formula; symmetry; system; method; volume [Å^3/atom]; experimental value
CdPO₂F; P2₁/m; -; rev-vdW-DF2; 14.3; -
PtHf₂Se₄Te₂; Cm; -; r²SCAN+D3(BJ); 26.1; -
AlSr₃; P4/mmm; -; PET-OMat-S (machine-learned potential); 42.5; -
ScY₃O₆; R-3; +4.5% [0001] uniaxial strain; DFT (PBEsol); 14.1; -
boron trichloride; P6₃/m; at 8 gigapascals; PET-OMat-S+D3(BJ) (machine-learned potential); 18.1; -
KAsS₃; Immm; -; PET-MAD-S 1.6 (machine-learned potential); 27.7; -
ZnSrSi₂O₆; R-3; -; SOGGA; 12.1; -
MnMg₇O₈; P4/mmm; +1% [110] uniaxial strain; MACE-MPA-0+D3(BJ) (machine-learned potential); 9.7; -
As₂SSe₂; R-3m; -; rev-vdW-DF2; 22.3; -
PrKS₂; R-3m; -1.6% biaxial strain parallel to (0001); DFT (PBEsol); 26.2; unstrained PrKS2 (R-3m): volume 27.77 Å³/atom (302 K, diffraction)
La₂AsN; P4/mmm; -1.2% [110] uniaxial strain; r²SCAN+D3(BJ); 24.2; -
yttrium sulfide; Ia-3; -; DFT (r2SCAN); 25.6; Y2S3 (P21/m): volume 23.57 Å³/atom (293 K, diffraction)